Calculations on hexagonal Mn₃ReTi₂ (P6₃/mmc) with DFT (r2SCAN) yield a largest atom-resolved magnetic moment of 2.45 μ_B, a magnetisation μ_0M of 0.00 T, a magnitude of the spin polarisation P at the Fermi energy of 0.0 % and an energy by which FM order is favored over the best competing order of -56.6 meV per magnetic atom.
With DFT (PBEsol), we obtain for Sr2Cu2O5 (P4/mmm) a largest atom-resolved magnetic moment of 0.15 μ_B, a magnetisation μ_0M of 0.06 T, a magnitude of the spin polarisation P at the Fermi energy of 33 % and an energy by which FM order is favored over the best competing order of 5 meV per magnetic atom.
Calculations on monoclinic Fe₂KO₅Sb (P2/c) with r²SCAN+U yield an atomic volume of 15.1 Å^3/atom.
Experimentally, LaBi2O4Cl (P21/c) has a band gap of 2.79 eV (powder, optical absorption edge). With DFT (PBE), we obtain for LaBi2O4Cl (C2/c) a calculated direct gap E_g^dir of 2.80 eV.
With DFT (r2SCAN), we obtain for hexagonal BeGeLu (P6₃/mmc) a total magnetic moment per atom of 0.00 Bohr magnetons per atom.
With r²SCAN+U, we obtain for Tl2ScCrF6 (I4/mmm) an atomic volume of 16.7 Å^3/atom.
Calculations on ScCrS3 (R-3) with DFT (r2SCAN) yield a largest atom-resolved magnetic moment of 2.76 μ_B, a magnetisation μ_0M of 0.37 T and an energy by which FM order is favored over the best competing order of 3 meV per magnetic atom.
Calculations on tetragonal Ge₂Mn (I4/mcm) with DFT (PBE) yield a calculated energy gap of 0.00 eV.
Calculations on BiMnF8 (C2/m) with r²SCAN+U yield an atomic volume of 13.9 Å^3/atom.
With DFT (PBE), we obtain for orthorhombic GeNbPt (Pnma) a modulus of rigidity of 52.7 GPa and a Young's modulus E of 145 GPa.
Calculations on monoclinic FeLiO₇P₂ (P2₁) with r²SCAN+U yield a density ρ of 3.05 g cm⁻³.
Calculations on tetragonal AgCl₂Cs (P4/nmm) with HSEsol yield a calculated direct gap E_g^dir of 3.95 eV, a density ρ of 4.25 g cm⁻³ and a decomposition energy (negative if stable) of -7 meV/atom.